Calculated properties

K3LiCu2F9 in P-3m1; DFT (r2SCAN); volume: 12.4 Å³/atom
Au8Ga3 in Cmmm; DFT (r2SCAN); volume: 19.2 Å³/atom
FrPdF3 in Pm-3m; DFT (r2SCAN); volume: 17.2 Å³/atom
BaSc2Te4 in Cmcm; r2SCAN+rVV10; volume: 31.9 Å³/atom
LaCo4Ge4 in I4/m; DFT (r2SCAN); volume: 15.6 Å³/atom
Tl3NpBr6 in P2_1/c; r2SCAN+U; volume: 37.4 Å³/atom
ScMgZr4 in P21/m; DFT (r2SCAN); volume: 23.3 Å³/atom
C19H6F6O6 in P2_1; r2SCAN+rVV10; volume: 10.9 Å³/atom
Mg2Pd5P in Pbam; DFT (r2SCAN); volume: 14.7 Å³/atom
Ba6SbI5 in C2/m; r2SCAN+rVV10; volume: 42.2 Å³/atom
BeSe in P-3m1; r2SCAN+rVV10; volume: 18.4 Å³/atom
SrNi2In3 in Cmcm; DFT (r2SCAN); volume: 21.2 Å³/atom
YFeCuGe2 in I-4m2; DFT (r2SCAN); volume: 16.8 Å³/atom
Ba3AlSe4Cl in Pnma; r2SCAN+rVV10; volume: 30.3 Å³/atom; vs experiment: volume = 30.34 Å³/atom (296 K, diffraction)
Mn3P2 in Pnma; DFT (r2SCAN); volume: 14.2 Å³/atom
Cs6Au2H3Cl in C2/m; r2SCAN+rVV10; volume: 35.0 Å³/atom
C6H22Cl7N4Rh in C2/c; r2SCAN+rVV10; volume: 10.5 Å³/atom; vs experiment: volume = 10.76 Å³/atom (123 K, diffraction)
MnCoGa2 in P4/mmm; DFT (r2SCAN); volume: 12.8 Å³/atom; vs experiment: MnCoGa2 (Fm-3m): volume = 12.47 Å³/atom (diffraction)
YbAmO4 in R-3m; DFT (r2SCAN); volume: 12.3 Å³/atom
BaAg2SnSe2S2 in C2; r2SCAN+rVV10; volume: 26.2 Å³/atom
Nb5V2 in I4/mmm; DFT (r2SCAN); volume: 17.0 Å³/atom
NaLiCO3 in P-6; DFT (r2SCAN); volume: 10.8 Å³/atom; vs experiment: NaLiCO3 (P1): volume = 10.78 Å³/atom (295 K, diffraction)
YAl8 in Pnma; DFT (r2SCAN); volume: 18.1 Å³/atom
NaNbF6 in R-3; DFT (r2SCAN); volume: 17.4 Å³/atom
Pu2SnCl8 in C2/m; r2SCAN+rVV10; volume: 26.4 Å³/atom
Tl3Cu2F7 in I4/mmm; DFT (r2SCAN); volume: 15.6 Å³/atom
Sc2Si3 in Fdd2; DFT (r2SCAN); volume: 16.5 Å³/atom
Na3Pb2PaTe6 in C2/m; r2SCAN+rVV10; volume: 32.7 Å³/atom
Sr6AsP3 in P21/c; r2SCAN+rVV10; volume: 33.6 Å³/atom
C3H3MnNaO6 in P2_13; r2SCAN+U+rVV10; volume: 13.3 Å³/atom; vs experiment: volume = 14.25 Å³/atom (153 K, diffraction)
IrSbSe in Pca2_1; DFT (r2SCAN); volume: 20.1 Å³/atom
CdAlSbSe in R3m; r2SCAN+rVV10; volume: 28.6 Å³/atom